Formula	Symmetry	System	Method	Remark	Magnetization M [μB per atom]	experiment
Co1 Ir1 Pt1 Ti1	F-43m, cubic	-	r2SCAN	-	0.4	-
Fe3 Ga2 Mn3	Pmmm, orthorhombic	-	r2SCAN-L	-	1.5	-
MnB	Cmcm	+0.8% biaxial strain in the (010) plane	HSE06	-	1.3	unstrained MnB (Cmcm): saturation moment per atom = 0.77 μB (10 K, vibrating-sample magnetometry)
Co1 F3 Rb1	P4/mmm, tetragonal	-	HSE06	-	0.0	-
Cr1 Li2 O4 Rb1	I-42m, tetragonal	ferromagnetic	v2-sregTM	-	0.1	-
Ba3 Mn2 S6	I4/mmm, tetragonal	ferromagnetic (110) sheets with alternating magnetization	HSE06	-	0.0	-
Ag1 Cr1 F2 Te1	P4/mmm, tetragonal	↑↑↓	r2SCAN	-	0.2	-
Ni1 Pt12 Re3	P4/mmm, tetragonal	-	MS-PBEl	-	0.2	-
Fe2 O8 Ti3	C2/m, monoclinic	-	PBEsol	-	0.6	-
MnFe11Pt2Pd2	Amm2	-2.4% biaxial strain in the (100) plane	PBEsol	-	2.1	-
Au1 Cu1 Fe2 O4	P-6m2, hexagonal	under biaxial strain of +1.2% in the (0001) plane	PBEsol	doubtful: it relaxed to a cell whose proportions differ from the given one's by over 8%	0.3	-
Co1 Pt7 Si2	I4/mmm, tetragonal	-	PBEsol+SOC	-	0.3	-
Sr3Ru2O7	I4/mmm	-	PBEsol	-	0.3	-
K1 Mo1 O6 Os1	P-31m, trigonal	-	HSE06	doubtful: a missing or small moment may come from starting with too little spin, or none	0.0	-
F4 Tl2 V1	I4/mmm, tetragonal	under biaxial strain of -3% in the (110) plane	BEEF-vdW	-	0.4	-
Mn1 Rh1	Pm-3m, cubic	all spins aligned parallel	r2SCAN	-	2.1	-
Lu2 Mn2 O3 Se2	I4/mmm, tetragonal	-	PBEsol	not the ground state	0.8	-
Mn1 Pd1	P4/mmm, tetragonal	-	optB86b-vdW	-	0.0	-
MnRuZn4	Immm	-	PBEsol	not the ground state	0.6	-
Ag1 F6 Ru1	P-31c, trigonal	at p = 10 GPa	PBEsol	-	0.4	-
Co3 Cu2 In3	P-62m, hexagonal	-	r2SCAN	-	0.6	-
ordered MoReS1.5Te2.5	P3m1, trigonal	at p = 0.5 GPa	HSE03	-	0.1	-
ordered ZrFe4Si0.5Ge1.5	Amm2, orthorhombic	ferromagnetic	HISS	-	1.7	-
Fe2 Mn2 Pt3	Imm2, orthorhombic	-	r2SCAN	doubtful: it relaxed to a cell whose proportions differ from the given one's by over 8%	2.1	-